DFT results

| formula | symmetry | system | functional | remark | highest phonon wavenumber at q = 0 (without LO–TO splitting) [cm⁻¹] | experimental value |
|---|---|---|---|---|---|---|
| nickel cobalt silicide (NiCoSi2) | P4/mmm | - | PBEsol | without LO-TO splitting | 394 | - |
| D022 TiAl3 | - | -0.75% biaxial strain in the (001) plane | LDA | without LO-TO splitting | 365 | - |
| Ga2PAs | R-3m | - | PBEsol | without LO-TO splitting | 210 | - |
| hafnium zirconium niobium nitride (HfZrNb2N4) | Cmmm | - | PET-OMat-S (machine-learned potential) | without LO-TO splitting | 525 | - |
| CsCl-type RbBr | Pm-3m | - | PET-OMAD-S (machine-learned potential) | without LO-TO splitting | 73 | RbBr (Fm-3m): highest zone-centre phonon = 88 cm⁻¹ (film, far-infrared transmission) |
| wurtzite MgSe | P63mc | -2% biaxial strain in the (0001) plane | PBEsol | without LO-TO splitting | 303 | - |
| In3P2As | I-4m2 | - | GFN1-xTB (tight binding) | without LO-TO splitting | 339 | - |
| RuRh intermetallic | P-3m1 | - | PET-MAD-S 1.6 (machine-learned potential) | without LO-TO splitting | 246 | - |
| cristobalite-type BAsO4 | - | - | PET-OMAD-S (machine-learned potential) | without LO-TO splitting | 917 | - |
| θ-TaN | P-6m2 | +1.5% uniaxial strain along [1-100] | PET-OMat-S (machine-learned potential) | without LO-TO splitting | 523 | - |
| GaAl2AsP2 | P3m1 | - | PBEsol | without LO-TO splitting | 432 | - |
| magnesium antimonide (MgSb2) | I4/mcm | - | LDA | without LO-TO splitting | 270 | - |